Simulation summary

According to PBEsol, Ru2CuAl3 intermetallic (space group Cmmm) has a longitudinal acoustic velocity (polycrystalline average) of 6.662 km/s, an isotropic aggregate VS of 3.752 km/s and a Debye temperature derived from elastic moduli of 528.0 K. At the PBEsol level, RbLiCdSeS (space group C2221) shows a longitudinal acoustic velocity (polycrystalline average) of 3.147 km/s, an isotropic aggregate VS of 1.706 km/s and a Debye temperature derived from elastic moduli of 194.2 K. According to PET-OMAD-S (machine-learned potential), SnS2 (space group Fd-3m) has a longitudinal acoustic velocity (polycrystalline average) of 4.266 km/s, an isotropic aggregate VS of 2.577 km/s and a Debye temperature derived from elastic moduli of 298.6 K. At the PBEsol level, tantalum cobalt silicide (Ta8Co3Si) (space group P422) shows a longitudinal acoustic velocity (polycrystalline average) of 4.923 km/s, an isotropic aggregate VS of 2.521 km/s and a Debye temperature derived from elastic moduli of 338.6 K. At the PBEsol level, Sc4Se4TeS (space group C2/m) shows a longitudinal acoustic velocity (polycrystalline average) of 4.519 km/s, an isotropic aggregate VS of 2.680 km/s and a Debye temperature derived from elastic moduli of 306.3 K. At the PBEsol level, barium strontium indium nitride (BaSr3In4N4) (space group I4mm) shows a longitudinal acoustic velocity (polycrystalline average) of 4.214 km/s, an isotropic aggregate VS of 2.381 km/s and a Debye temperature derived from elastic moduli of 285.8 K. According to PET-OMat-S+D3(BJ) (machine-learned potential), half-Heusler ZrIrSb has a longitudinal acoustic velocity (polycrystalline average) of 4.817 km/s, an isotropic aggregate VS of 2.535 km/s and a Debye temperature derived from elastic moduli of 307.1 K. As measured, it has a longitudinal speed of sound of 4.479 km/s (polycrystal, 97% dense, 295 K, ultrasonic measurement), a transverse speed of sound of 2.486 km/s (polycrystal, 97% dense, 295 K, ultrasonic measurement) and a Debye temperature of 297 K (polycrystal, 97% dense, from elastic constants, from ultrasonic sound speeds). At the PBEsol level, SrCa2As2P (space group Amm2) shows a longitudinal acoustic velocity (polycrystalline average) of 4.931 km/s, an isotropic aggregate VS of 2.839 km/s and a Debye temperature derived from elastic moduli of 316.1 K. At the HSE06 level, ZrVCr4 intermetallic (space group F-43m) shows a longitudinal acoustic velocity (polycrystalline average) of 6.624 km/s, an isotropic aggregate VS of 2.963 km/s and a Debye temperature derived from elastic moduli of 419.3 K. At the PBEsol level, TiTa2VC2 (space group Pm) shows a longitudinal acoustic velocity (polycrystalline average) of 6.115 km/s, an isotropic aggregate VS of 3.439 km/s and a Debye temperature derived from elastic moduli of 489.9 K. According to HSE06, Be3Zn3TeSe5 (space group Cm) has a longitudinal acoustic velocity (polycrystalline average) of 4.812 km/s, an isotropic aggregate VS of 2.716 km/s and a Debye temperature derived from elastic moduli of 326.1 K. According to r2SCAN, Ru4AlSn3 intermetallic (space group Im-3m) has a longitudinal acoustic velocity (polycrystalline average) of 5.622 km/s, an isotropic aggregate VS of 2.999 km/s and a Debye temperature derived from elastic moduli of 398.6 K. At the HSE06 level, cobalt silver carbide (Co3AgC) (space group Pm-3m) (remark: doubtful) shows a longitudinal acoustic velocity (polycrystalline average) of 5.851 km/s, an isotropic aggregate VS of 3.258 km/s and a Debye temperature derived from elastic moduli of 474.9 K. At the HSE06 level, Zn4Te3Se (space group Cm) shows a longitudinal acoustic velocity (polycrystalline average) of 3.114 km/s, an isotropic aggregate VS of 1.443 km/s and a Debye temperature derived from elastic moduli of 151.5 K. According to PBEsol, scandium gallium carbide (Sc6Ga2C) (space group Fm-3m) has a longitudinal acoustic velocity (polycrystalline average) of 6.203 km/s, an isotropic aggregate VS of 3.764 km/s and a Debye temperature derived from elastic moduli of 465.5 K. At the PBEsol level, Sr2YScPt4Zn2 (space group C222) shows a longitudinal acoustic velocity (polycrystalline average) of 3.682 km/s, an isotropic aggregate VS of 1.750 km/s and a Debye temperature derived from elastic moduli of 210.9 K. At the PBEsol level, Ba2LiAgP2 (space group C2/m) shows a longitudinal acoustic velocity (polycrystalline average) of 4.338 km/s, an isotropic aggregate VS of 2.578 km/s and a Debye temperature derived from elastic moduli of 291.4 K. According to PBEsol, Y2Se2S (space group P-1) has a longitudinal acoustic velocity (polycrystalline average) of 4.371 km/s, an isotropic aggregate VS of 2.573 km/s and a Debye temperature derived from elastic moduli of 283.7 K. According to PBEsol, NbWVC3 (space group Cm) has a longitudinal acoustic velocity (polycrystalline average) of 7.450 km/s, an isotropic aggregate VS of 4.167 km/s and a Debye temperature derived from elastic moduli of 635.5 K. At the PBEsol level, FePb2 intermetallic (space group P42/mnm) (remark: not the ground state) shows a longitudinal acoustic velocity (polycrystalline average) of 2.688 km/s, an isotropic aggregate VS of 1.768 km/s and a Debye temperature derived from elastic moduli of 201.0 K. According to PBEsol, W2Cr3Mo (space group Amm2) has a longitudinal acoustic velocity (polycrystalline average) of 5.998 km/s, an isotropic aggregate VS of 3.159 km/s and a Debye temperature derived from elastic moduli of 442.0 K. At the SevenNet-l3i5 (machine-learned potential) level, barium indium oxide (Ba3InO) (space group Pm-3m) shows a longitudinal acoustic velocity (polycrystalline average) of 2.941 km/s, an isotropic aggregate VS of 1.602 km/s and a Debye temperature derived from elastic moduli of 163.8 K. According to MACE-MPA-0 (machine-learned potential), Cr3Si (space group Fm-3m) has a longitudinal acoustic velocity (polycrystalline average) of 6.662 km/s, an isotropic aggregate VS of 3.133 km/s and a Debye temperature derived from elastic moduli of 467.1 K. Experimentally, Cr3Si (Pm-3n) has a Debye temperature of 439 K (film, from parallel-resistor fit to resistivity curve, Bloch-Grüneisen resistivity fit). At the PET-OMat-S (machine-learned potential) level, ScZrCo4 intermetallic (space group F-43m) shows a longitudinal acoustic velocity (polycrystalline average) of 5.296 km/s, an isotropic aggregate VS of 2.752 km/s and a Debye temperature derived from elastic moduli of 384.6 K. According to LDA, indium gallium aluminum antimonide (In2GaAl2Sb5) (space group Imm2) has a longitudinal acoustic velocity (polycrystalline average) of 4.127 km/s, an isotropic aggregate VS of 2.319 km/s and a Debye temperature derived from elastic moduli of 246.5 K. At the PBEsol level, Ti2W2CN (space group Imm2) shows a longitudinal acoustic velocity (polycrystalline average) of 5.888 km/s, an isotropic aggregate VS of 3.058 km/s and a Debye temperature derived from elastic moduli of 443.8 K. According to PBEsol, La3Pt6CuAu2 intermetallic (space group C2/m) has a longitudinal acoustic velocity (polycrystalline average) of 3.462 km/s, an isotropic aggregate VS of 1.345 km/s and a Debye temperature derived from elastic moduli of 171.5 K. According to PET-OMat-S (machine-learned potential), Ga3AlSb3As (space group Pm) has a longitudinal acoustic velocity (polycrystalline average) of 4.192 km/s, an isotropic aggregate VS of 2.448 km/s and a Debye temperature derived from elastic moduli of 264.4 K. According to PBEsol, ZnGaAlS2O2 (space group C2) has a longitudinal acoustic velocity (polycrystalline average) of 5.472 km/s, an isotropic aggregate VS of 2.979 km/s and a Debye temperature derived from elastic moduli of 390.8 K. At the PBEsol level, Co4Ni2Al5In (space group I4/mmm) shows a longitudinal acoustic velocity (polycrystalline average) of 6.381 km/s, an isotropic aggregate VS of 3.358 km/s and a Debye temperature derived from elastic moduli of 488.3 K. According to PBEsol, CuCdHgAs2O8 (space group P1) has a longitudinal acoustic velocity (polycrystalline average) of 3.740 km/s, an isotropic aggregate VS of 1.823 km/s and a Debye temperature derived from elastic moduli of 253.8 K. According to PBEsol, MgCd3TeS2Se (space group Pm) has a longitudinal acoustic velocity (polycrystalline average) of 3.857 km/s, an isotropic aggregate VS of 1.766 km/s and a Debye temperature derived from elastic moduli of 196.8 K.